Computed values

Calculations on Au2CuS2Tl in No. 162 with hybrid DFT (HSE06) yield a formation enthalpy of -0.26 eV/atom.
Calculations on AuCuLi2Te2 in No. 115 with DFT (r2SCAN) yield a formation enthalpy of -0.46 eV/atom.
Calculations on Bi2Li8O7 in No. 12 with DFT (r2SCAN) yield a formation enthalpy of -1.74 eV/atom.
Calculations on lithium borofluoride (LiBF4) in No. 82 with r²SCAN0 yield a formation enthalpy of -3.27 eV/atom. In experiments on LiBF4 (P3121), the formation enthalpy is -1838.4 kJ/mol, or -3.1756 eV/atom (298 K).
Calculations on CeNb2O6 in Cmmm with DFT (r2SCAN) yield a formation enthalpy of -3.16 eV/atom.
With r²SCAN+D4, we obtain for F3O5P3 in No. 8 a formation enthalpy of -2.25 eV/atom.
Calculations on Au2Br6Re in No. 12 with r²SCAN+rVV10 yield a formation enthalpy of -0.21 eV/atom.
Calculations on Co2Na3O5 in No. 12 with r²SCAN+U yield a formation enthalpy of -1.44 eV/atom.
Calculations on hexagonal lanthanum(III) phosphate with DFT-PBE yield a formation enthalpy of -3.01 eV/atom. Measurements on LaPO4 (P21/c) find a formation enthalpy of -1994 kJ/mol (powder, 298 K, oxide melt solution calorimetry).
With r²SCAN+rVV10, we obtain for MnI2·2H2O in No. 8 a formation enthalpy of -0.95 eV/atom. As measured, MnI2(H2O)2 (phase not stated) has a formation enthalpy of -201.4 kcal/mol (298 K).
With r²SCAN+U, we obtain for AgF3Ni in No. 148 a formation enthalpy of -1.83 eV/atom.
With r²SCAN+rVV10, we obtain for Ag2Se3Sn in No. 9 a formation enthalpy of -0.27 eV/atom.
With DFT (r2SCAN), we obtain for Ca2Cu15Mg2 in No. 166 a formation enthalpy of -0.07 eV/atom.
Calculations on CuHfP2Zr in No. 164 with DFT (r2SCAN) yield a formation enthalpy of -1.07 eV/atom.
With DFT (r2SCAN), we obtain for europous fluoride (EuF2) in No. 129 a formation enthalpy of -4.04 eV/atom. In the lab, EuF2 (Fm-3m) shows a formation enthalpy of -1188 kJ/mol (298 K, Knudsen effusion with gas dissociation energy).
With DFT (r2SCAN), we obtain for BeCoNbRu in No. 216 a formation enthalpy of -0.24 eV/atom.
With r²SCAN+U, we obtain for FeO3Zn2 in No. 36 a formation enthalpy of -1.59 eV/atom.
Calculations on Au2MgZn in No. 225 with DFT-PBE yield a formation enthalpy of -0.43 eV/atom.
With DFT-PBE, we obtain for Al2Li14Si3 in No. 166 a formation enthalpy of -0.21 eV/atom.
With DFT (r2SCAN), we obtain for As6CoFe4Ni in No. 11 a formation enthalpy of -0.13 eV/atom.
Calculations on Ti3CrFe4 in Im-3m with DFT-PBEsol yield a formation enthalpy of -0.25 eV/atom.
With DFT (r2SCAN), we obtain for B2Nb2W in No. 127 a formation enthalpy of -0.69 eV/atom.
With DFT (r2SCAN), we obtain for C2O3SrTm4 in No. 166 a formation enthalpy of -2.24 eV/atom.
Calculations on gallium(III) hydride (GaH3) in No. 14 with r²SCAN+D4 yield a formation enthalpy of 0.16 eV/atom.
With DFT (r2SCAN), we obtain for chromium(IV) oxide (CrO2) in No. 122 a formation enthalpy of -1.93 eV/atom. Experimentally, CrO2 (P42/mnm) has a formation enthalpy of -582.8 kJ/mol (298 K).
With DFT (LDA), we obtain for V2Pt3 in I4/mmm a formation enthalpy of -0.57 eV/atom.
Calculations on hexagonal diyttrium dioxide sulfide with r²SCAN+rVV10 yield a formation enthalpy of -3.57 eV/atom.
Calculations on Ba2SnBr3Cl3 in Pnma with HSEsol yield a formation enthalpy of -2.08 eV/atom.
With DFT (r2SCAN), we obtain for As3Ba5Pt in No. 193 a formation enthalpy of -1.14 eV/atom.
Calculations on LiRhCl4 in P2/c with DFT (r2SCAN) yield a formation enthalpy of -1.21 eV/atom.
With DFT (r2SCAN), we obtain for Ni3Ta2 in No. 71 a formation enthalpy of -0.20 eV/atom.
Calculations on antifluorite disodium telluride with DFT (r2SCAN) yield a formation enthalpy of -1.13 eV/atom. Experiment gives it a formation enthalpy of -84 kcal/mol (298 K).